NaICl2 (C2/c, #15), -1% equibiaxial strain in (001) by MS-B86bl → atomic volume 35 A^3/atom
SiS2-type beryllium diiodide by rev-vdW-DF2 (remark: without LO-TO splitting) → highest optical phonon frequency at Γ 487 cm⁻¹
PbLaO2F (P2_1/m, #11) by HSE06 → theoretical min. direct gap 3.833 eV, directional harmonic mean hole mass ⟨1/m_h*⟩⁻¹ 1.165 mₑ, Hill shear modulus 21.06 GPa, Young's modulus (Voigt–Reuss–Hill average) 54.15 GPa, ν_H 0.285, aggregate compressional wave velocity V_P 3.267 km/s
palmierite-type Ba3Nb2O8 by PBEsol → atomic volume 17 A^3/atom; vs experiment: volume 17.29 Å³/atom (diffraction)
M'-type yttrium orthotantalate by DD-RSH-CAM+SOC → theoretical bandgap 7.0 eV; vs experiment: optical gap 5.1 eV (at an unstated temperature, from absorption and luminescence, on a powder)
ScNi (R-3m, #166) by PBEsol → lattice parameter a 4.418 Å, lattice constant c 5.409 Å, calculated density 5.648 g/cm³, ⟨d_NN⟩ 2.704 Å, mean Ni–neighbor distance (8 nearest neighbors) 2.705 Å
Ta2Pd (P4/nmm, #129) by PET-OMAD-S (machine-learned potential) (remark: without LO-TO splitting) → highest optical phonon frequency at Γ 185 cm⁻¹
Ba2Ag2Cd2S5 (C2/m, #12) by PBEsol (remark: doubtful) → ε_∞ (isotropic average) 7.247, orientationally averaged refractive index in the long-wavelength limit 2.692